Simulation summary

crystal & space group & case & method & remark & result & experiment \\
\hline
antiperovskite Ca3SnO & Pm-3m & +1.5% biaxial strain in the (111) plane & optB88-vdW & without LO-TO splitting & highest Γ-point phonon frequency 290 cm-1 & - \\
Ti$_{2}$Bi$_{5}$O$_{12}$ & C2/m & - & DFT-LDA & - & electronic DOS in a window of about ±0.4 eV centered on the Fermi energy 0.262 states/eV per atom & - \\
B4P2NSb & P-4m2 & - & MS0 & - & E$_{form}$ 0.03 eV atom⁻¹ & - \\
TiIrRhSn & I$\bar{4}$m2 & - & PET-MAD-S 1.6 (machine-learned potential) & - & atomic volume 15.7 Å³/atom & - \\
TiNbRu$_{3}$Ga & Amm2 & - & HSEsol & - & calculated electronic band gap 0.00 eV & - \\
CaTl2I4 & C2/m & at 3 GPa & HSE06 hybrid DFT & - & calculated electronic band gap 3.16 eV & - \\
In2SeS & P2/m & - & r2SCAN meta-GGA & - & E$_{form}$ -0.67 eV atom⁻¹ & - \\
fluorite-type CrO2 & Fm-3m & - & SCAN+rVV10 & - & atomic volume 8.4 Å³/atom & CrO2 (P42/mnm): volume 9.50 Å³/atom (diffraction) \\
K$_{4}$IBrCl$_{2}$F$_{4}$ & Amm2 & biaxially strained by -1.5% in the (001) plane & DFT (PBEsol) & - & static ε$_{r}$ 7.7 & - \\
Ba2InO3Cl & P4/nmm & - & HSE06 hybrid DFT & - & calculated minimum direct band gap 4.100 eV & - \\
rhombohedral LaFeO$_{3}$ & R$\bar{3}$c & ε$_{biax}$ = +2.4% in the (0001) plane, all other strains zero & AM05 & - & electronic DOS in a window of about ±0.2 eV centered on the Fermi energy 0.562 states/eV per atom; spin polarization near E$_{F}$ -52.72 %; largest on-site spin moment 3.389 μ_B & unstrained LaFeO3 (Pnma): ordered moment 3.77 μB (powder, for Fe, time-of-flight neutron diffraction) \\
Li$_{2}$Sn$_{2}$Se$_{3}$ & C2/m & - & TPSS & - & E$_{form}$ -0.82 eV atom⁻¹ & - \\